DFT results

Crystal & Symmetry & Theory & Mean atomic volume [Å3/atom] & lab value \\
\hline
In4Te3 & Pnnm, no. 58 & HSE06 hybrid DFT & 32.6 & volume = 31.62 Å³/atom (diffraction) \\
C15 HfZn2 & - & r²SCAN+D3 & 15.8 & volume = 16.34 Å³/atom (diffraction) \\
Gd3Ga5O12 garnet & - & rVV10 & 12.4 & volume = 11.87 Å³/atom (diffraction) \\
Ba3P3O10Cl & Pca2_1, no. 29 & optB88-vdW & 16.7 & volume = 16.64 Å³/atom (293 K, diffraction) \\
jamesonite Pb4FeSb6S14 & - & r²SCAN+rVV10 & 24.2 & volume = 24.14 Å³/atom (diffraction) \\
AlB2-type CrB2 & P6/mmm, no. 191 & optB86b-vdW & 7.6 & volume = 7.82 Å³/atom (diffraction) \\
alpha-P4S3 & Pnma, no. 62 & LAK & 26.5 & volume = 24.29 Å³/atom (diffraction) \\
inverse spinel CoFe2O4 & Imma, no. 74 & r²SCAN0 & 10.4 & - \\
antifluorite Rb2S & - & MS2 & 38.2 & volume = 37.31 Å³/atom (diffraction) \\
K3GdF6 & P21/c & optB88-vdW & 18.9 & - \\
FeSb2O4 & P4_2/mbc, no. 135 & optB88-vdW & 15.6 & volume = 15.58 Å³/atom (diffraction) \\
Na2CdGe2Se6 & Cc & HSE06 hybrid DFT & 28.4 & volume = 27.11 Å³/atom (296 K, diffraction) \\
NaVSi2O6 & C2/c, no. 15 & vdW-DF3-opt2 & 10.7 & volume = 10.67 Å³/atom (296 K, diffraction) \\
palladosilicide (Pd2Si) & - & PET-MAD (a learned potential that was trained on r²SCAN), at its own relaxed structure and not DFT's & 14.1 & volume = 13.94 Å³/atom (diffraction) \\
KSbSe2 & P-1, no. 2 & vdW-DF2 & 35.4 & volume = 30.48 Å³/atom (diffraction) \\
L12 FePt3 & - & RPBE & 15.2 & volume = 14.42 Å³/atom (diffraction) \\
A-type Ce2O3 & - & PBE0 & 15.8 & Ce2O3 (P321): volume = 15.80 Å³/atom (diffraction) \\
α-BeCl2 & - & r²SCAN-L & 22.9 & volume = 22.58 Å³/atom (diffraction) \\
rock-salt CsH & - & vdW-DF2 & 33.6 & volume = 32.40 Å³/atom (diffraction) \\
α-NiS & - & PBE0 & 14.5 & volume = 13.71 Å³/atom (300 K, diffraction) \\
NdB6 & Pm-3m, no. 221 & revPBE & 10.2 & volume = 10.05 Å³/atom (diffraction) \\
L12 ScPt3 & - & PBE+D3 & 15.5 & volume = 15.50 Å³/atom (diffraction) \\
NaCl-type CeN & - & DFT-LDA & 15.2 & volume = 15.73 Å³/atom (diffraction) \\
SnP2S6 & R3, no. 146 & rev-vdW-DF2 & 22.6 & - \\